First-principles data

When Al3AsSb2 (space group P3m1, #156) is calculated with DFT-PBE, the formation energy is -0.2 eV per atom. When ScBiFe2O6 (space group R3) is calculated with MACE-MPA-0 (machine-learned potential), the volume is 12 Å³ per atom. When MgScSe2I (space group I-4m2, #119) is calculated with DFT-PBEsol, the bulk modulus is 44 GPa. When a 2D sheet of Ta2Nb2SSe7 is calculated with WC, the theoretical band gap is 0.0 eV. We ran r2SCANh on Cd5S2Se2Te (space group I-4m2) (-1.5% uniaxial strain along [001]) and found that its theoretical band gap is 1.6 eV. We ran DFT-PBE on CdSn4SeTe4 (space group I4mm, #107) and found that its density of states within about 0.2 eV of the Fermi level is 0.114 states/eV per atom. We ran WC on BiSbSe3 (space group Cc) (+1% biaxial strain in the (100) plane) and found that its volume is 27 Å³ per atom. When SnSi5C6 (space group P3m1, #156) (at 3 GPa) is calculated with DFT-PBEsol, the change in volume is -1.434 %. We ran DFT-HSE06 on PbTiO3 (space group P4mm, #99) ((100)-plane biaxial strain: +2.4%) and found that its theoretical smallest direct gap is 3.392 eV. When 2H-WSe2 is calculated with PBE+D3(BJ), the lowest optical phonon at the zone centre (negative if imaginary) is 26.55 cm⁻¹ and the mean electronic relative permittivity is 13.08. When InAuSb2 (space group C2/m, #12) is calculated with DFT-r2SCAN, the density of states within about 0.2 eV of the Fermi level is 0.452 states/eV per atom. We ran r2SCAN+rVV10 on beta-WB (space group Cmcm) and found that its density of states within about 0.2 eV of the Fermi level is 0.373 states/eV per atom and its mean Fermi velocity is 7.033 10⁵ m/s. We ran DFT-PBE on CoCu (space group C2/m) (-1.6% uniaxial strain along [100]) and found that its lattice constant a is 8.942 Å, its lattice constant b is 2.541 Å, its lattice constant c is 4.389 Å, its density is 8.886 g/cm³, its mean distance to the nearest neighbour is 2.429 Å and its shortest distance from Cu to its first shell of neighbours is 2.449 Å. We ran DFT-PBEsol on InGaAl2O6 (space group Cm, #8) and found that its shortest distance from Ga to its first shell of neighbours is 1.950 Å and its longest distance from Ga to its first shell of neighbours is 2.105 Å. We ran MACE-MPA-0 (machine-learned potential) on TiSiO4 (space group P6_3mc, #186) and found that its lowest optical phonon at the zone centre (negative if imaginary) is -65.41 cm⁻¹. When purple plague (AuAl2) (space group Fm-3m, #225) (+0.5% [111] uniaxial strain) is calculated with optB88-vdW, the volume is 19 Å³ per atom. As measured, unstrained AuAl2 (Fm-3m) has a volume of 18.00 Å³/atom (diffraction). When AgO2 (space group Cmcm) is calculated with r2SCAN+rVV10, the density of states within about 0.2 eV of the Fermi level is 0.638 states/eV per atom. We ran optB88-vdW on orthorhombic SiS2 and found that its volume is 24 Å³ per atom. Experimentally, it has a volume of 24.96 Å³/atom (diffraction). When rock-salt InN (space group Fm-3m, #225) is calculated with DFT-PBE, the density of states within about 0.2 eV of the Fermi level is 0.017 states/eV per atom and the energy relative to the wurtzite structure is 218.4 meV/atom. When NiO8ICl (space group R3, #146) is calculated with rVV10, the net magnetic moment is 0.2 μB per atom. When PdNiSi (space group F-43m) is calculated with DFT-PBEsol, the volume is 14 Å³ per atom. When CsCu2Br3 (space group Cmcm) (on the lattice of CsCu2Cl3) is calculated with PBE+rVV10L, the theoretical smallest direct gap is 1.712 eV. Experiment gives unstrained CsCu2Br3 (Cmcm) an optical gap of 3.89 eV (powder, photoluminescence excitation peak at room temperature). We ran DFT-PBE on quartz-type GeO2 (at 5 GPa) and found that its lattice constant a is 4.848 Å, its lattice constant c is 5.683 Å, its density is 4.505 g/cm³, its mean distance to the nearest neighbour is 1.772 Å and its mean distance from the Ge site to its 4 nearest neighbours is 1.776 Å. Experiment gives GeO2 (hexagonal, P3121) at ambient pressure a = 4.986, c = 5.647 Å. Experiment gives GeO2 (hexagonal, α-quartz type, P3121) at ambient pressure a density of 4.228 g/cm³. We ran DFT-r2SCAN on Sr2HfTiO6 (space group P4/mmm, #123) (at 6 GPa) and found that its change in volume is -3.036 %. When stishovite (SiO2) (space group P42/mnm) (at 4 GPa) is calculated with DFT-PBEsol, the lowest optical phonon at the zone centre (negative if imaginary) is 211.6 cm⁻¹ and the mean electronic relative permittivity is 3.462. In the lab, SiO2 (amorphous) at ambient pressure shows an electronic permittivity of 2.25. We ran HSE06@PBE on In2Ga3Al3N8 (space group Pm, #6) ((001) biaxial strain, ε_∥ = -3%, ε_⊥ = 0) and found that its theoretical smallest direct gap is 2.250 eV. We ran HSEsol on InGaAl3As5 (space group R3m, #160) ((0001)-plane biaxial strain: +0.75%) and found that its theoretical band gap is 1.0 eV. We ran DFT-PBE on Sc3In2N5 (space group C2/m) and found that its formation energy is -1.2 eV per atom. When hcp Fe (space group P63/mmc) (+1.5% biaxial strain in the (0001) plane, other dimensions held) is calculated with MEAM (force field), the lowest optical phonon at the zone centre (negative if imaginary) is 126.3 cm⁻¹. We ran optB88-vdW on LiScCu2O4 (space group P4/mmm, #123) and found that its theoretical band gap is 0.0 eV. When ordered Sc0.75Al0.25N (space group R-3m, #166) is calculated with PET-MAD-S 1.6 (machine-learned potential), the formation energy is -2.0 eV per atom. We ran DFT-r2SCAN on ordered InP0.2As0.8 (space group I-4m2, #119) and found that its lattice constant a is 4.294 Å, its lattice constant c is 30.28 Å, its density is 5.382 g/cm³ and its mean distance to the nearest neighbour is 2.622 Å.